NbRu₂Al (space group P4/mmm) / PBE / average volume per atom 14.8 A^3/atom; vs measured: NbRu2Al (Fm-3m): volume 14.43 Å³/atom (diffraction)
CdZnGa₄O₈ (space group F4̄3m) / LDA / average volume per atom 10.7 A^3/atom
θ-TaN (space group P-6m2) / PBE / average volume per atom 11.0 A^3/atom; vs measured: volume 10.78 Å³/atom (diffraction)
2H-GaCuO₂ / SevenNet-0 (machine-learned potential) / average volume per atom 11.3 A^3/atom; vs measured: GaCuO2 (R-3m): volume 11.32 Å³/atom (diffraction)
SiC₂N₄ (space group Pn3̄m) / PET-OMAD-S (machine-learned potential) / average volume per atom 21.2 A^3/atom
bcc Cr / RPBE (remark: doubtful) / average volume per atom 11.8 A^3/atom; vs measured: volume 11.99 Å³/atom (diffraction)
TaVO₅ (space group P2₁/m) / PBE / average volume per atom 13.3 A^3/atom; vs measured: TaVO5 (Pnma): volume 16.19 Å³/atom (diffraction)
MgZn3Se4 (space group P-43m) / PBEsol / average volume per atom 23.3 A^3/atom
HfTiSi4 (space group Amm2) / PBE / average volume per atom 15.4 A^3/atom
ferroelectric LiNbO₃ (space group R3c) / PBEsol / average volume per atom 10.6 A^3/atom; vs measured: volume 10.55 Å³/atom (diffraction)
CdIn2Se3S (space group P1) / MACE-MPA-0+D3(BJ) (machine-learned potential) / average volume per atom 27.9 A^3/atom
CsRb3Pd2Bi2As2 (space group Amm2) / LDA / average volume per atom 32.0 A^3/atom
CdSb₄ (space group P2₁/c) / PET-OMat-S (machine-learned potential) / average volume per atom 34.0 A^3/atom
Cu₃Sn (space group P6₃/mmc) / PBEsol / average volume per atom 13.9 A^3/atom; vs measured: Cu3Sn (Cmcm): volume 14.27 Å³/atom (293 K, diffraction)
CdTaVO6 (space group Cm) / CHGNet 0.3.0 (machine-learned potential) / average volume per atom 13.0 A^3/atom
Sc₃GaInN₅ (space group Fmm2) / PET-OMat-S+D3(BJ) (machine-learned potential) / average volume per atom 11.3 A^3/atom
Al2SeS (space group R3m) / PBE+D3(BJ) / average volume per atom 22.9 A^3/atom
TaWMo (space group I4mm) / PBEsol / average volume per atom 16.1 A^3/atom
Ru2CoCuAl2 (space group P2/m) / PBE / average volume per atom 12.9 A^3/atom
Ga (space group Fm-3m) / r2SCAN / average volume per atom 17.9 A^3/atom; vs measured: Ga (Cmcm): volume 18.68 Å³/atom (257 K, diffraction)
BAl₃P₄ (space group Cc) / r2SCAN / average volume per atom 18.1 A^3/atom
NaLiPtH₄ (space group I4̄m2) / PBE / average volume per atom 11.6 A^3/atom
chalcopyrite BeGeAs₂ / r2SCAN / average volume per atom 19.8 A^3/atom
Si / GFN1-xTB (tight binding) / average volume per atom 22.0 A^3/atom; vs measured: volume 20.02 Å³/atom (298 K, diffraction)
ScGa₂ (space group Fd3̄m) / r2SCAN / average volume per atom 17.2 A^3/atom; vs measured: ScGa2 (Imma): volume 18.06 Å³/atom (diffraction)
TiNbO4 (space group I-4m2) / MACE-MPA-0 (machine-learned potential) / average volume per atom 12.5 A^3/atom
Hf₂Sn₂S₃Se₅ (space group Cm) / PET-OMat-S+D3(BJ) (machine-learned potential) / average volume per atom 24.1 A^3/atom
LiCl (space group P63mc) / MACE-MPA-0 (machine-learned potential) / average volume per atom 21.5 A^3/atom; vs measured: LiCl (Fm-3m): volume 17.00 Å³/atom (diffraction)
Hf₃ZrN₄ (space group R3̄m) / PBE / average volume per atom 11.8 A^3/atom
Mg₂CdHg₂S₂Te₃ (space group Cm) / PET-OMat-S (machine-learned potential) / average volume per atom 31.1 A^3/atom
La₂ScAlO₆ (space group I4/m) / PBEsol / average volume per atom 11.9 A^3/atom
PtNiGeSi (space group Pmn2₁) / PBEsol / average volume per atom 14.1 A^3/atom